Computed values

ScAuAl (P-62c), relaxed using the r2SCAN functional by r²SCAN with spin–orbit coupling => a-axis ρ₀λ figure of merit in the constant-mean-free-path approximation 53.5 ×10⁻¹⁶ Ω m², ρλ along the c axis at constant λ 17.0 ×10⁻¹⁶ Ω m², resistivity times electron mean free path (same λ for all states, from the directional mean of the conductivity) 31.2 ×10⁻¹⁶ Ω m²
amorphous SiO2 with 4.1 OH per nm², reaction OH* + aniline → NHPh* + H2O, 1.45 nm² cell by ωB97M-V//r²SCAN+rVV10 (remark: not checked against measurements; one patch of a glass that a learned potential made; the gaseous product is hardly bound there; the slab has a lower form) => reaction energy before product desorption, relative to the separated reactants 0.38 eV
pair of neutral Be and As atoms in vacuum, sign convention: + for a positive As end, state: lowest found by scalar-relativistic r²SCAN => dipole moment with the atoms 0.8 Å apart 0.86 D, dipole moment with the atoms 0.9 Å apart 0.64 D, dipole moment with the atoms 1 Å apart 0.11 D, dipole moment with the atoms 1.1 Å apart -0.74 D, dipole moment with the atoms 1.2 Å apart -1.54 D, dipole moment with the atoms 1.3 Å apart -2.08 D
gas-phase reaction Ta(SiCl3)Cl4 → TaCl4 + SiCl3 by a collision-limit estimate on ωB97M-V//PBE0-D3(BJ) (remark: not checked against measurements) => log10 of an upper bound on the high-pressure rate constant in s⁻¹ at 200 °C -0.7, log10 of an upper bound on the high-pressure rate constant in s⁻¹ at 300 °C 2.9, log10 of an upper bound on the high-pressure rate constant in s⁻¹ at 400 °C 5.3
shorted FeCAP made of (001)-oriented Pca21 Hf0.5Zr0.5O2 and Mo(110) electrodes, 8 cation planes thick, ordered alloy, bcc Mo strained to fit the film, abrupt single-domain model, polarization counted from cubic fluorite, with W in place of all the outermost cations and 1 O added for each outermost cation at its top interface, polarized away from the top interface by RPBE on r²SCAN+rVV10 geometries (remark: not checked against measurements; the film became distorted at an interface) => n-type Schottky barrier shift at the top interface with respect to the stoichiometric case 0.53 eV
one Br atom on free-standing monolayer h-BN with a single B vacancy by RPBE-D3(0) on r²SCAN+rVV10 geometries (remark: barely checked against measurements) => energy required to remove the atom from its most stable site to the free-atom state 2.09 eV, energy relative to ½ Br2 (at its deepest site) -0.98 eV, energy relative to an adatom on the pristine sheet (at its deepest site) -1.61 eV
the reaction SiH3* → SiH2* + H* on Si-terminated C54-TiSi2(111) by RPBE//rev-vdW-DF2 (remark: not checked against measurements) => reaction energy E_rxn, non-interacting separate adsorbates -0.12 eV
electron-induced ion-pair dissociation of gaseous MoCl5(NH2) into NH2⁺ and MoCl5⁻ by ωB97M-V//ωB97X-D3(BJ) (remark: not checked against measurements; far from the other functionals) => thermodynamic threshold (T = 0 K) 7.95 eV
Ca2Pd3Ge (R-3m) by RPBE => lattice parameter along the a axis 5.7322 Å, c-axis length 12.5503 Å; vs experiment: a = 5.619, c = 12.167 Å (single crystal, single-crystal X-ray diffraction)
wurtzite aluminum nitride (P6_3mc), V_N–O_N pair, lowest-energy configuration for each charge state by HSE06 hybrid DFT (remark: its two charges lie on unlike sites or axes; it may have changed its form; not checked against measurements) => CTL (0/-1) referenced to the valence band edge, +2% in-plane biaxial strain on (001) 4.835 eV
removal of PF3 from gaseous Ir(PF3)3 to leave Ir(PF3)2 by ωB97M-V//ωB97X-D3(BJ) (remark: not checked against measurements) => bond dissociation energy at 0 K 1.87 eV
O-site N dopant in amorphous InGaZnO (In/Ga/Zn = 3/2/1), O site, originally CN = 3 with r(O–In) = 2.08, 2.13, 2.27 Å by HSE06 hybrid DFT (remark: a learned potential made the glass; not checked against measurements, and a related check on crystals missed; the RPA puts such levels lower in energy; one site in one model) => Ec − ε(-/+) 0.75 eV
gas-phase dissociative electron attachment e⁻ + InH2(SMe) → InH2 + SMe⁻ by PBE0-D3(BJ)//ωB97X-D3(BJ) (remark: not checked against measurements) => thermodynamic threshold (T = 0 K) 1.35 eV
ferroelectric o-phase (Pca21) HfO2 (001) layer between two grounded Ta-terminated TaC (111) contacts, abrupt-interface monodomain model, film of 8 cation planes numbered in the direction P points, TaC (rock salt) epitaxially strained to the film, P vs. cubic fluorite by r²SCAN+rVV10 (remark: not checked against measurements) => plane-resolved DOS at E = EF in cation plane no. 1 0.31 per eV per cation, plane-resolved DOS at E = EF in cation plane no. 2 0.011 per eV per cation, plane-resolved DOS at E = EF in cation plane no. 3 0.00061 per eV per cation, plane-resolved DOS at E = EF in cation plane no. 4 5.4e-05 per eV per cation, plane-resolved DOS at E = EF in cation plane no. 5 6.3e-05 per eV per cation, plane-resolved DOS at E = EF in cation plane no. 6 0.00092 per eV per cation
ZrCl4/Cu2O(111) adsorption system with a bare substrate, non-dissociative adsorption, θ = 0.81 nm⁻² by RPBE-D3//r²SCAN+rVV10 (remark: not checked against measurements; partly dissociated, with a bond stretched by over 18%; the gap nearly closes, so it's sensitive to the cell and method; a bond of the surface opens) => E_slab+ads − E_slab − E_ads,free -3.55 eV
gas-phase dissociative ionization e⁻ + PMe2(OSiMe3) → PMe2 + OSiMe3⁺ (rearranged) + 2 e⁻ by PBE0-D3(BJ)//ωB97X-D3(BJ) (remark: not checked against measurements) => thermodynamic threshold (T = 0 K) 10.14 eV
a-C:H with 36 at.% H (modeled as C96H54), reaction C=C + HF → C(F)-CH of one molecule with one C=C bond, at one 1.34 Å bond picked as typical, with the attacked C bonded to 3 C, and the double bond's other C to 1 H and 2 C at angles of 118° and 118° to the bond by r²SCAN+rVV10 (remark: not checked against measurements; the glass is a bond-switching model) => ΔE(free molecule + empty glass → pre-reaction complex) 0.98 eV
the reaction Al(N(CH3)2)* + H* → Al* + HN(CH3)2* on Al-terminated Al3Ta(110) by optB88-vdW//rev-vdW-DF2 (remark: the same calculation in rev-vdW-DF2 missed its lab check; a lower minimum lies just before the saddle) => energy barrier measured from the isolated adsorbed reactants 1.03 eV
AlCp adsorbed on Al-terminated RuAl(100) by rev-vdW-DF2 => change in zero-point vibrational energy (ZPVE) upon adsorption 0.02 eV, net QTAIM charge on the adsorbate -0.13 e, work function change upon adsorption at one adsorbate per 1.07 nm² -0.48 eV, upper end of the adsorbate's harmonic vibrational spectrum 3153 1/cm
surface reaction AlH(N(CH3)3)(ads) → AlH(ads) + N(CH3)3(ads) on Co(0001) by r²SCAN+rVV10//rev-vdW-DF2 (remark: this method puts whole depositions too far uphill) => reaction energy E_rxn, non-interacting separate adsorbates 0.15 eV
an isolated pair of neutral F and Ca atoms, lowest electronic state found by scalar-relativistic r²SCAN => highest occupied orbital eigenvalue εH at 0.4 Å -3.63 eV, highest occupied orbital eigenvalue εH at 0.45 Å -3.58 eV, highest occupied orbital eigenvalue εH at 0.5 Å -3.28 eV, highest occupied orbital eigenvalue εH at 0.6 Å -2.83 eV, highest occupied orbital eigenvalue εH at 0.7 Å -2.74 eV, highest occupied orbital eigenvalue εH at 0.8 Å -2.60 eV
the gas-phase ion-pair formation e⁻ + AlMe2(OAc) → AlMe2⁺ + OAc⁻ + e⁻ by PBE0-D3(BJ)//ωB97X-D3(BJ) (remark: not checked against measurements) => thermodynamic threshold (T = 0 K) 8.90 eV
[Si(C2H4NO2)(OH)4]⁻ dissolved in water, trigonal bipyramidal, singlet, ligand bound by 1 amine N; ligand, in any protonation state: glycinate by B3LYP-D4/C-PCM with no outer waters => Si–N(amine) bond length 2.066 Å, minimum Si–OH bond distance 1.659 Å, largest Si–O(hydroxido) bond distance 1.730 Å
zinc-blende GaAs (F-43m), Er on Ga's site, neutral, 1e20 defects/cm³ by r²SCAN + T-matrix and Boltzmann transport (remark: this method missed its lab check) => phonon thermal conductivity at 300 K with the defect's mass mismatch but unchanged force constants 28.4 W/mK, κ_lat at 300 K with the defect modeled as a pure force-constant perturbation 22.8 W/mK
atomic H on unsupported 1L MoS2, adsorbate surface density 0.72 × 10¹⁸ m⁻² by HSE06-D3//r²SCAN+rVV10 (remark: not checked against measurements) => E_slab+ads − E_slab − E_ads,free -0.76 eV, adsorption energy per half H2 molecule consumed, free H2 as reference 1.51 eV
4H-SiC (P63mc), Cl on C's site, in its lowest form at each charge by DD-r²SCAN (remark: not checked against measurements) => lowest diagonal component of the elastic dipole tensor in its principal axes, for charge state +2 and a Fermi level at the valence band edge (positive if it swells the crystal) 9.5 eV, middle principal elastic dipole moment at charge +2, Fermi level at VBM (sign convention: positive expands the crystal) 18.6 eV, largest eigenvalue of the defect force-dipole tensor at charge +2, with the Fermi level at the valence band edge (positive when the defect expands the lattice) 20.8 eV
the gas-phase dissociation HfCl3 → HfCl2 + Cl by r²SCAN-D4//ωB97X-D3(BJ) (remark: not checked against measurements) => bond dissociation energy at 0 K 5.42 eV
the reaction Mo(C6H6)(CO)* → Mo(C6H6)* + CO* on Mo(110) by RPBE//rev-vdW-DF2 (remark: close to its periodic image, so may depend on the cell's size; an earlier saddle may be higher) => transition-state energy relative to the adsorbed reactant 0.51 eV
bare NiAl(110), O atom (in C5CrO5; bonded to Cr, and to 2 Al and Ni of the surface) of reacted Cr(CO)6 (split into C5CrO5 (on Al and Ni) and CO (on Ni)), coverage 1.08 per nm² by RPBE ΔSCF on r²SCAN+rVV10 geometries (remark: its lab check passed, but had no case like this; other products may be lower) => O 1s XPS peak position on a Fermi-referenced binding-energy scale calibrated with one measured line 530.05 eV
gaseous BCl(NH2)2, name: diaminochloroborane by PBE0-D3(BJ)//ωB97X-D3(BJ) (remark: not checked against measurements) => adiabatic IE 9.41 eV
TiAl3 (I4/mmm), Ag on Ti's site by r2SCAN meta-GGA => Bader charge on Ag -1.08 e, Ag magnetic moment 0.0 μB, V_rel 2.8 Å³, shortest Ag-Al interatomic distance 2.71 Å
the gas-phase dissociative electron attachment e⁻ + SnMe3(NEt2) → SnMe3⁻ + NEt2 by r²SCAN-D4//ωB97X-D3(BJ) (remark: not checked against measurements) => thermodynamic threshold (T = 0 K) 0.87 eV